Simulation summary

According to r2SCAN, the (010) facet of SrZnO2 (strontium zincate) (#62) (d_slab = 6.6 Å) has a theoretical energy gap of 2.10 eV. In the lab, SrZnO2 (Pnma) shows a band gap of 3.95 eV (nanostructure, optical absorption edge).
At the HSE06 level, the (010) surface of BaHOCl (Pnma) (9.5 Å film) shows a theoretical energy gap of 5.72 eV.
At the PBEsol level, Cs2BrClF12 (#148) shows a theoretical energy gap of 3.56 eV.
According to HSE06, the (110) facet of HfPdCu intermetallic (#123) (d_slab = 7.1 Å) has a theoretical energy gap of 0.00 eV.
According to HSE12s, the (11-20) facet of barium palladium germanide BaPdGe2 (#166) (d_slab = 12.8 Å) has a theoretical energy gap of 0.00 eV.
At the HSE06+D3(BJ) level, NbTaCSe2 (#8) shows a theoretical energy gap of 0.00 eV.
According to PBEsol+D3, HgS (mercury(II) sulfide) (#62) has a theoretical energy gap of 1.38 eV. When HgS (hexagonal, P3121) is measured, the band gap is 2.0 eV (300 K).
According to BEEF-vdW, a (100)-oriented slab of RhPd4Ni4 intermetallic (film thickness ~8 Å, plane indexed on the ordered lattice, Co replacing the outermost Ni atoms) has a theoretical energy gap of 0.00 eV.
At the SCAN0 level, ordered SnCd0.25Hg0.75Se2 (#160) shows a theoretical energy gap of 1.58 eV.
According to HSE06, ThCsS2F (#11) has a theoretical energy gap of 3.96 eV.
At the mTASK level, Ti4AuZn (P4/mmm) shows a theoretical energy gap of 0.00 eV.
At the PBEsol+D3 level, the (001) facet of AuCsTeSe2 (#15) (d_slab = 14.5 Å) shows a theoretical energy gap of 1.37 eV.
At the HSE06 level, the (101) facet of lanthanum tungsten nitride La3W2N6 (#139) (d_slab = 3.9 Å) shows a theoretical energy gap of 0.00 eV.
At the HSE06+D3 level, HfSn2PtSe8 (Cm) shows a theoretical energy gap of 1.24 eV.
According to r2SCAN, a (111)-oriented slab of V (vanadium metal) (~8 Å thick, outermost V replaced by Ta) has a theoretical energy gap of 0.00 eV.
At the evGW@r2SCAN level, Zn3Cd3Te3SSe2 (#8) shows a theoretical energy gap of 1.55 eV.
At the r2SCAN level, the (110) facet of Sc4PdGa3 intermetallic (#123) (d_slab = 4.7 Å) shows a theoretical energy gap of 0.00 eV.
According to HISS, the (100) facet of Pd4Au5 intermetallic (#139) (d_slab = 8.5 Å) has a theoretical energy gap of 0.00 eV.
According to HSE06, the (10-10) facet of In3PAs2 (#164) (d_slab = 3.4 Å) has a theoretical energy gap of 0.00 eV. Experimentally, bulk In3PAs2 (alloy, F-43m) has a band gap of 0.7 eV (0 K, transmission edge and photoluminescence).
At the HISS level, the (010) facet of In2Al intermetallic (#70) (d_slab = 9.7 Å) shows a theoretical energy gap of 0.00 eV.
At the HSE12s level, KAu3Sn3 intermetallic (#59) shows a theoretical energy gap of 0.00 eV.
According to HISS, CaMg2Rh intermetallic (#62) has a theoretical energy gap of 0.00 eV.
According to PBEsol, WHfSi2C4 (#156) has a theoretical energy gap of 0.00 eV.
At the r2SCANh level, ordered ZnSe0.5Te0.5 (#121) shows a theoretical energy gap of 2.20 eV. Experimentally, ZnSe0.5Te0.5 (alloy, F-43m) has a band gap of 2.12 eV.